TiW2O8 (P-3m1), on the lattice of ZrW2O8; r²SCAN0; calculated lowest direct bandgap: 4.948 eV
ZnCdPb2O2S2 (No. 156); LDA+U; volume: 19.2 A^3/atom
C4H8N2O4 (No. 12); DFT (LDA) (remark: doubtful); average electron effective mass: 1.78 mₑ
La4Ti3O12 (R-3); PET-MAD-S 1.6+D3(BJ) (machine-learned potential); volume: 12.1 A^3/atom [experiment: volume = 12.33 Å³/atom (diffraction)]
hcp In (No. 194); DFT-PBEsol; volume: 25.7 A^3/atom [experiment: In (I4/mmm): volume = 26.14 Å³/atom (diffraction)]
Tm2PdPtP2 (P-4m2); DFT-PBEsol; calculated E_gap: 0.00 eV
RhCrNb2 (No. 123); PET-OMat-S (machine-learned potential); bulk elastic modulus: 206 GPa
IrTeBr (No. 160); DFT-HSE06; average electron effective mass: 0.57 mₑ
La2S2HF (No. 59); M08-HX; calculated E_gap: 5.36 eV
Bi2LaHg2Ag (No. 164); vdW-DF-C09; volume: 25.2 A^3/atom
Co3MnHf2 (No. 166), -1% biaxial strain parallel to (0001); DFT-PBEsol; volume: 13.0 A^3/atom
SnCdLi2 (No. 216), at the lattice parameters of Li2MgSn; MS0; density of states within about 0.2 eV of the Fermi energy: 0.109 states/eV per atom
AgAl4 (R-3m); EAM (force field); volume: 16.6 A^3/atom
In8N2AsP3Sb2 (No. 5); DFT-PBEsol; power reflection coefficient at 589 nm: 36.43 %; real part of the complex refractive index at 589 nm: 3.465; absorption index k at 589 nm: 1.367; real part of the complex refractive index at 193 nm: 1.145; absorption index k at 193 nm: 2.296
HfTiAg10 (I4/mmm), -1% uniaxial strain along [001]; MACE-MPA-0 (machine-learned potential); strain-induced change in total energy: 0.190 meV/atom; tension-positive uniaxial stress: -0.338 GPa
Pt2MgSrSi2 (No. 164); DFT-PBEsol; calculated E_gap: 0.00 eV
Al2GeS (I-42d), at 4 GPa; SCAN0; calculated lowest direct bandgap: 2.932 eV
Rh2PuSi2 (No. 139), +3% biaxial strain parallel to (100); DFT-PBEsol (remark: not the ground state); volume: 16.5 A^3/atom
Ti2Sr2Sb2OF2 (No. 139); DFT-PBEsol; ΔE_f: -2.29 eV/atom
CuCN (No. 183); DFT (LDA); average electron effective mass: 0.52 mₑ
TaW2Cu (Fm-3m); PBEsol+SOC; density of states within about 0.2 eV of the Fermi energy: 0.941 states/eV per atom
NbAlMo6 (P4/mmm); DFT-HSE06; density of states within about 0.2 eV of the Fermi energy: 0.628 states/eV per atom
C7H6N4S (No. 2), under 0.5 GPa; HSE06+D3(BJ); calculated E_gap: 2.84 eV
ZnCuAgY3Mg3 (No. 174); PET-OMat-S (machine-learned potential); ΔE_f: -0.27 eV/atom
C14H8N2 (P21), at 3 GPa; HSE06+D3(BJ) (remark: doubtful: the cell isn't fully relaxed); calculated E_gap: 3.00 eV
cubic TiBaO3 (No. 221); PET-MAD-S 1.6 (machine-learned potential); volume: 12.7 A^3/atom [experiment: volume = 12.86 Å³/atom (diffraction)]
AlPdNi2 (No. 123), at the lattice parameters of PdPt2Al; WC; density of states within about 0.2 eV of the Fermi energy: 1.008 states/eV per atom; mean magnitude of the group velocity on the Fermi surface: 2.295 10⁵ m/s; spin polarisation near the Fermi level: -58.07 %; maximum atom-resolved spin moment: 0.330 μB
Pt3IrW4 (No. 42); DFT-r2SCAN; ΔE_f: -0.26 eV/atom
GaAl2P2As (No. 107); OFR2; volume: 16.9 A^3/atom
IrNa2F6 (No. 162), -0.5% biaxial strain parallel to (0001); DFT-PBEsol; volume: 13.4 A^3/atom
Pb4MgS5 (No. 166); DFT-PBEsol; ΔE_f: -0.70 eV/atom
BiCsS2 (No. 160); WC; volume: 29.7 A^3/atom